Calculated properties

| Compound | Symmetry | System | experiment | Method | Remark | Result |
|---|---|---|---|---|---|---|
| IrPdHf2 | Fm-3m | - | - | DFT (r2SCAN) | - | ΔE_f -0.84 eV atom⁻¹ |
| Bi3 S3 Sc1 Te3 | Pm | - | - | r2SCAN+D3(BJ) | - | cell volume per atom 29.3 Å³ per atom |
| Co3 Ir5 | P4/mmm | - | - | DFT (PBEsol) | - | elastic stiffness coefficient c13 229.5 GPa; elastic stiffness coefficient c33 484.1 GPa; elastic stiffness coefficient c44 243.1 GPa; maximum local spin moment 1.091 μ_B; Poisson's ratio (Voigt–Reuss–Hill average) 0.245; polycrystalline P-wave velocity 5.638 km s⁻¹ |
| Mo1 V3 | Fm-3m | - | - | rSCAN | - | calculated energy gap 0.00 eV |
| Cu1 Ga1 W2 | Pmmm | - | - | hybrid DFT (HSE06) | - | cell volume per atom 14.5 Å³ per atom |
| Ag1 Au2 In2 Sn1 | P-4m2 | - | - | HSE12s | without LO-TO splitting | highest-frequency Γ mode without LO–TO splitting 146 cm^-1 |
| Ba4 Sr1 Te5 | R-3m | uniaxial strain ε = +1.2% along [0001] | - | DFT (r2SCAN) | without LO-TO splitting | highest-frequency Γ mode without LO–TO splitting 145 cm^-1 |
| Cs2AgAuTe2 | P-6m2 | - | - | DFT (PBEsol) | - | bulk modulus B_0 29 GPa |
| C2F4 | P21/c | - | - | r2SCAN+rVV10 | - | cell volume per atom 11.7 Å³ per atom |
| K1 Rb1 Se1 Te1 | P3m1 | - | - | hybrid DFT (HSE06) | - | cell length a 5.501 Å; lattice parameter c 6.351 Å; density ρ 3.304 g cm⁻³; avg. NN distance r_NN 3.054 Å; mean Te NN distance 2.600 Å |
| Cu1 F1 Te1 Zn1 | P4/nmm | - | - | DFT (LDA) | - | density of states N(E) averaged over approximately E_F ± 0.2 eV 0.257 states/eV per atom |
| Ga1 Si1 Sr1 Zn2 | I4mm | - | - | DFT (PBEsol) | - | cell length a 4.225 Å; lattice parameter c 10.60 Å; density ρ 5.549 g cm⁻³; avg. NN distance r_NN 2.645 Å |
| FrInO2 | I-42d | - | - | AM05 | - | cell volume per atom 21.8 Å³ per atom |
| In1 N2 V4 Zn1 | P-6m2 | - | - | hybrid DFT (HSE06) | - | ΔE_f -0.66 eV atom⁻¹ |
| γ-FeSi2 | - | (111) plane strained biaxially by -1% | - | DFT (LDA) | without LO-TO splitting | highest-frequency Γ mode without LO–TO splitting 337 cm^-1 |
| S2 Sn1 | I4/mmm | - | - | rVV10 | - | cell volume per atom 21.7 Å³ per atom |
| D0a MoNi3 | - | - | - | optPBE-vdW | - | density of states N(E) averaged over approximately E_F ± 0.2 eV 0.814 states/eV per atom |
| Na2TlSbSe4 | I-42m | - | - | PET-OMat-S (machine-learned potential) | without LO-TO splitting | highest-frequency Γ mode without LO–TO splitting 240 cm^-1 |
| Co2 Ge2 Y1 | I4/mmm | - | - | hybrid DFT (HSE06) | without LO-TO splitting | highest-frequency Γ mode without LO–TO splitting 318 cm^-1 |
| Cs1 H6 Ir1 Sr1 | F-43m | - | - | WC | - | calculated smallest direct gap 2.957 eV |
| YCrF6 | Fm-3m | - | - | hybrid DFT (HSE06) | doubtful: it includes the strain energy of another functional's geometry | ΔE_f -3.71 eV atom⁻¹ |
| H1 I2 Rb1 | I4/mcm | - | - | hybrid DFT (HSE06) | - | elastic stiffness coefficient c33 10.80 GPa; elastic stiffness coefficient c44 3.25 GPa; Poisson's ratio (Voigt–Reuss–Hill average) 0.275; polycrystalline P-wave velocity 1.982 km s⁻¹; S-wave velocity of the polycrystalline material 1.104 km s⁻¹; Debye temperature from elastic wave velocities 107.5 K |
| Y4SiGeS2 | I-4m2 | - | - | r2SCAN+SOC | - | ΔE_f -1.70 eV atom⁻¹ |
| Mg1 O8 P2 Pb1 | C2/m | - | - | r2SCAN+rVV10 | - | m_h* (harmonic average over directions) 2.018 m₀ |
| TiV2MoN4 | P3m1 | - | - | hybrid DFT (HSE06) | - | calculated energy gap 0.00 eV |
| Au1 Ca1 F5 | P-1 | (001) plane strained biaxially by -1% | - | SevenNet-l3i5 (machine-learned potential) | - | cell volume per atom 18.1 Å³ per atom |
| N1 Ta3 | P-6m2 | - | - | PET-MAD-S 1.6 (machine-learned potential) | - | cell volume per atom 14.7 Å³ per atom |
| Sc2 Si1 Te1 | R-3m | (10-10) plane strained biaxially by +1% | - | DFT (PBEsol) | - | lowest optical phonon frequency at Γ (imaginary shown as negative) 140.1 cm^-1 |
| Cu2 Pt1 Rh1 | Cmmm | - | - | OFR2 | - | density of states N(E) averaged over approximately E_F ± 0.2 eV 1.419 states/eV per atom; ⟨v_F⟩ 2.725 10⁵ m/s |
| Ge1 Si1 | R-3m | - | Si0.5Ge0.5 (diamond-type random alloy, Fd-3m): highest zone-centre phonon = 490 cm⁻¹ (film, 300 K, Raman scattering) | DFT (r2SCAN) | without LO-TO splitting | highest-frequency Γ mode without LO–TO splitting 490 cm^-1 |
| As2 Sn2 Te5 | P-3m1 | - | - | mTASK | doubtful: the gap is so narrow that the bands may be inverted | CBM effective mass 0.05 m₀ |
| Au1 Zn1 | P213 | - | Au1 Zn1 (Pm-3m): volume = 16.23 Å³/atom (diffraction) | hybrid DFT (HSE06) | - | cell volume per atom 16.1 Å³ per atom |